Computed values

Na₂SiTeO₆ in R3, substitutional vanadium on the tellurium site, 1 of 4 replaced by LDA+U -> calculated largest spacing between adjacent energy levels near the Fermi level 2.537 eV, calculated occupied-unoccupied gap 0.259 eV
MgZrTiO₅ in Cmc2₁ by r²SCAN+D3(BJ)-ATM -> calculated largest spacing between adjacent energy levels near the Fermi level 3.772 eV, calculated occupied-unoccupied gap 3.772 eV
Cs₂K₂ZnSb₂ in R3̄m, substitutional arsenic on the antimony site (AsSb), 1 of 8 replaced by HSE -> calculated largest spacing between adjacent energy levels near the Fermi level 1.450 eV, calculated occupied-unoccupied gap 1.450 eV
scheelite-type SrMoO4 in I41/a by optB88-vdW -> calculated largest spacing between adjacent energy levels near the Fermi level 3.629 eV, calculated occupied-unoccupied gap 3.629 eV
KBH₄ in P4₂/nmc by GGA-PBEsol -> calculated largest spacing between adjacent energy levels near the Fermi level 5.799 eV, calculated occupied-unoccupied gap 5.799 eV
Rb₂K₄Tl₂SeCl₇ in C2/m, two solute atoms near each other by GGA-PBEsol -> calculated largest spacing between adjacent energy levels near the Fermi level 2.740 eV, calculated occupied-unoccupied gap 0.431 eV
Y2ZnO4 in C2/m, Ga substituting for Zn, 1 in 4 by r²SCAN+D3(BJ) -> calculated largest spacing between adjacent energy levels near the Fermi level 1.882 eV, calculated occupied-unoccupied gap 0.494 eV
AgNi₂GaF₈ in Cmmm by rMS-RPBEl -> calculated largest spacing between adjacent energy levels near the Fermi level 0.766 eV, calculated occupied-unoccupied gap 0.766 eV
Cd3Zn5Te8 in Pmm2, neutral Zn-on-Te antisite (site 2 of 6), 32-atom cell by HSE (remark: doubtful) -> calculated largest spacing between adjacent energy levels near the Fermi level 0.773 eV, total spin moment per cell 0.250 Bohr magnetons, largest single-site spin moment (m_max) 0.023 Bohr magnetons
Sr₃Sc₂Cu₂O₅Se₂ in I4/mmm, neutral oxygen vacancy (VO) (4-fold site), 28 atoms per supercell by HSE -> calculated largest spacing between adjacent energy levels near the Fermi level 1.110 eV, calculated occupied-unoccupied gap 1.110 eV [lab value: undoped Sr3Sc2Cu2O5Se2 (I4/mmm): band gap = 2.9 eV]
TiRuO₃ in R3̄ by evGW@r²SCAN -> calculated largest spacing between adjacent energy levels near the Fermi level 1.204 eV, calculated occupied-unoccupied gap 1.204 eV
CdI₂, freestanding sheet by HISS -> calculated largest spacing between adjacent energy levels near the Fermi level 3.881 eV, calculated occupied-unoccupied gap 3.881 eV
Mg₂ZnS₃ in Cc, substitutional copper on the zinc site (CuZn), 1 of 6 replaced by HSE -> calculated largest spacing between adjacent energy levels near the Fermi level 2.378 eV, calculated occupied-unoccupied gap 1.471 eV, total spin moment per cell 1 Bohr magnetons, largest single-site spin moment (m_max) 0.591 Bohr magnetons
Rb2ZnP2Se6 in P-1 by HSE -> calculated largest spacing between adjacent energy levels near the Fermi level 2.728 eV, calculated occupied-unoccupied gap 2.728 eV
Mg₃Zn₄Se₇ in R3m by HISS -> calculated largest spacing between adjacent energy levels near the Fermi level 3.040 eV, calculated occupied-unoccupied gap 3.040 eV
In₂S₂Se, freestanding sheet by HSE -> calculated largest spacing between adjacent energy levels near the Fermi level 1.378 eV, calculated occupied-unoccupied gap 1.378 eV